Simulation summary

CsCl-type TiZn; r²SCAN; volume per atom: 15 Å³ per atom
PtBr2 (platinum(II) bromide) (No. 12); rev-vdW-DF2; volume per atom: 27 Å³ per atom
CsZn4SbAs2 (No. 166); r²SCAN; volume per atom: 25 Å³ per atom
TiBeC (No. 109); r²SCAN; volume per atom: 9 Å³ per atom
Na3Fe2O5 (No. 2); r2SCAN+U; volume per atom: 11 Å³ per atom
MnCr2O6 (P42/mnm); r2SCAN+U; volume per atom: 9 Å³ per atom
SrTiF6 (strontium hexafluorotitanate) (No. 225); r²SCAN; volume per atom: 20 Å³ per atom
PdAuF5 (No. 2); HSE06; volume per atom: 16 Å³ per atom
Sc4GaTe2 (No. 140); PBE; volume per atom: 24 Å³ per atom
KGdPd6 (No. 123); r²SCAN; volume per atom: 18 Å³ per atom
CdTe (cadmium telluride) (No. 181); r²SCAN; volume per atom: 31 Å³ per atom [measured: CdTe (F-43m): volume 34.01 Å³/atom (diffraction)]
K3TlV2O8 (No. 164); r²SCAN; volume per atom: 16 Å³ per atom
LiLaPtIn3 (Cmcm), no spin; r²SCAN; volume per atom: 24 Å³ per atom
Cs2RbP7 (No. 8); r2SCAN+rVV10; volume per atom: 33 Å³ per atom
WRh3 (No. 194); PBE; volume per atom: 14 Å³ per atom [measured: volume 14.00 Å³/atom (diffraction)]
LuBiWO6 (No. 12); HSE06; volume per atom: 13 Å³ per atom
Rb2WTcO6 (No. 225); r2SCAN+U; volume per atom: 13 Å³ per atom
Y3SbSe6 (No. 6); r2SCAN+D4; volume per atom: 29 Å³ per atom
UNi2 (P63/mmc); PBE; volume per atom: 14 Å³ per atom [measured: volume 14.69 Å³/atom (diffraction)]
BaMnFeAs2 (I-4m2); r²SCAN; volume per atom: 22 Å³ per atom
LiEuSb (No. 62); PBE; volume per atom: 26 Å³ per atom
K2CuO2 (No. 71); r²SCAN; volume per atom: 15 Å³ per atom
SrSiO3 (strontium metasilicate) (No. 4); PBE; volume per atom: 15 Å³ per atom [measured: SrSiO3 (C2/c): volume 14.92 Å³/atom (293 K, diffraction)]
NiCoO2 (No. 166); r²SCAN; volume per atom: 9 Å³ per atom
Hf5Os4Pd (No. 123); PBE; volume per atom: 18 Å³ per atom
MgAl2S4 (magnesium thioaluminate) (No. 227); HSEsol; volume per atom: 18 Å³ per atom [measured: MgAl2S4 (Pnma): volume 19.10 Å³/atom (diffraction)]
InSe (C2/m); vdW-DF3-opt2; volume per atom: 33 Å³ per atom
RbLiSi2O5 (No. 29); r²SCAN; volume per atom: 14 Å³ per atom
Na5U3O12 (No. 148), no spin; r²SCAN; volume per atom: 14 Å³ per atom
CsCaZnCl5 (No. 2); r2SCAN+rVV10; volume per atom: 28 Å³ per atom
Sc2B3C5 (No. 38); PBE; volume per atom: 9 Å³ per atom
K8Ni2Se2Cl7 (No. 139); r²SCAN; volume per atom: 25 Å³ per atom